[r²SCAN] TiV3C4 in I4/mmm: total magnetic moment per atom = 0.00 μB/atom
[Boltzmann equation in r2SCAN] SrMg2(AsO4)2 in R-3, no. 148: relative coherence contribution to the lattice thermal conductivity at room temperature (BTE, r2SCAN) = 27.92 %, κL anisotropy (max/min) at room temperature from the r²SCAN phonon BTE = 1.92, smallest eigenvalue of the κL tensor at room temperature (r2SCAN-BTE) = 1.05 W/m-K, mean phonon Γ/ω at room temperature (r2SCAN BTE) = 5.30 %, r2SCAN direction-averaged lattice thermal conductivity κL at room temperature = 1.69 W/m-K
[Boltzmann equation in PBEsol] CdAlAsSe in R3m, no. 160, temperature: 300: PBEsol-BTE ⟨κ_lat⟩ at room temperature = 9.90 W/m-K, smallest principal value of the PBEsol BTE lattice thermal conductivity tensor at room temperature = 8.07 W/m-K, PBEsol-BTE phonon thermal conductivity anisotropy factor (maximum/minimum) at room temperature = 1.34, mean relative phonon linewidth at room temperature (BTE, PBEsol) = 1.06 %, coherence fraction κC/κL at room temperature (PBEsol, BTE) = 0.56 %
[HSEsol] ZnAs in Pbca, no. 61: theoretical band gap Eg = 0.87 eV [measured: band gap 0.9 eV (diffuse reflectance)]
[r2SCAN+rVV10] Bi2Sn3Te2S4 in R-3m, no. 166: density = 6.32 g/cm3, energy above the convex hull of competing phases = 55 meV atom⁻¹, cohesive energy Ec = 3.37 eV/atom
[r²SCAN] Ca3PdSi3 in C2/m, no. 12, (20-1) slab: vacuum work function = 2.42 eV
[r²SCAN] Cu2ZnSiSe2S2 in Pc, no. 7: density = 4.71 g/cm3, energy above the convex hull of competing phases = -1 meV atom⁻¹, cohesive energy Ec = 3.70 eV/atom
[HSE06] PdSe2 in C2/c: ΔEf = -0.38 eV/atom
[r2SCAN+rVV10] CaMo6Te8 in R-3: theoretical band gap Eg = 0.00 eV
[Boltzmann equation in r2SCAN] La3BiS6 in P2_1/m, no. 11, temperature: 300: Tr(κL)/3 at room temperature from DFT (r2SCAN) and the Boltzmann transport equation = 1.08 W/m-K, smallest eigenvalue of the κL tensor at room temperature (r2SCAN-BTE) = 0.80 W/m-K, κL anisotropy (max/min) at room temperature from the r²SCAN phonon BTE = 1.92, mean phonon Γ/ω at room temperature (r2SCAN BTE) = 5.00 %, relative coherence contribution to the lattice thermal conductivity at room temperature (BTE, r2SCAN) = 26.62 %
[perturbation theory (r2SCAN)] MgGa2SnN4 in Pc, no. 7, temperature: 900, bands: hse06, carriers: electrons, doping: 19: high-frequency dielectric constant ε∞ used in the AMSET calculation = 5.5
[DD-RSH-CAM with spin-orbit coupling] Y3ScS6 in R-3, no. 148: theoretical DD-RSH-CAM minimum direct gap minus fundamental gap = 0.07 eV
[r²SCAN] LiRa3Ti5Ta3O21 in Cmc2_1, no. 36: density = 7.06 g/cm3, energy above the convex hull of competing phases = -3 meV atom⁻¹, cohesive energy Ec = 6.70 eV/atom
[r²SCAN] Zn2MnPd2O8 in C2/m: shear elastic modulus = 32 GPa, E = 89 GPa
[r²SCAN] MgGa10O16 in R3m, no. 160: max. principal κL (300 K, BTE, r2SCAN) = 13.63 W/m-K
[r²SCAN] Pd2Al13 in I4/m: total magnetic moment per atom = 0.00 μB/atom
[r2SCAN, from the Fermi surface] V4Ga2N in I4_1/amd, no. 141: average plasma frequency = 1.99 eV
[r²SCAN] BaCuGe in P-6m2: total magnetic moment per atom = 0.00 μB/atom
[r²SCAN] Mn3FeAl4 in P4/mmm, no. 123, (104) slab: vacuum work function = 4.61 eV
[HSE06] KLiS in P6_3/mmc, no. 194: theoretical band gap Eg = 3.92 eV
[r²SCAN] Sc3TaRu4 in Im-3m: total magnetic moment per atom = 0.00 μB/atom
[r²SCAN] Sc4AsS3 in I4/mmm, no. 139: shear elastic modulus = 62 GPa, E = 154 GPa
[Boltzmann equation in r2SCAN+U] Li2MnF6 in P4_2/mnm, no. 136 (remark: without scattering by spins): κ_lat anisotropy ratio (max/min) at room temperature from BTE calculations using r2SCAN with a Hubbard U correction = 1.28, lowest directional κL at room temperature (r2SCAN+U, phonon BTE) = 2.91 W/m-K, average κ_lat (r2SCAN+U, 300 K) = 3.40 W/m-K
[rev-vdW-DF2] TaNb2WS8 in Imm2, no. 44: density = 5.97 g/cm3, energy above the convex hull of competing phases = 9 meV atom⁻¹, N(EF) = 0.64 per eV per atom
[Boltzmann equation in r2SCAN] Nd6C3F2 in C2/m, no. 12 (remark: without scattering by electrons; metallic, and in good metals electrons carry most of the heat; the lattice part leaves out scattering by electrons, so may be too high): κL anisotropy (max/min) at room temperature from the r²SCAN phonon BTE = 3.23, smallest eigenvalue of the κL tensor at room temperature (r2SCAN-BTE) = 1.13 W/m-K, r2SCAN direction-averaged lattice thermal conductivity κL at room temperature = 2.7 W/m-K
[r2SCANh] La3Ga5SiO14 in P3, no. 143: clamped-ion dielectric permittivity ε(∞) = 3.56, minimum optical phonon frequency at q = 0 = 62 cm-1, frequency of the highest optical mode at the Γ point (LO–TO splitting included) = 998 cm-1
[r²SCAN] PrGeSi in Imma, no. 74, (103) slab: vacuum work function = 4.16 eV
[optB86b-vdW] ZrSe5 in Cmcm: exfoliation energy normalised by in-plane area = 20.1 meV Å⁻²
[r²SCAN] Y6Al2O in Fm-3m: shear elastic modulus = 37 GPa, E = 93 GPa
[r2SCAN+rVV10] C36 MgNi2 in P63/mmc: spectral bandwidth of optical hyperbolicity = 0.00 eV, C* (CIE L*C*h) = 6, lightness L* = 83, red–green coordinate a* = 0.00, colour coordinate b* = 6, minimum plasma frequency over polarization directions = 2.27 eV
[r2SCAN+rVV10] CaSn2P2 in P6_3/mmc, no. 194: total magnetic moment per atom = 0.00 μB/atom
[an optimally tuned hybrid with spin-orbit coupling] Ga2SiTe in I-42d: theoretical band gap Eg = 1.27 eV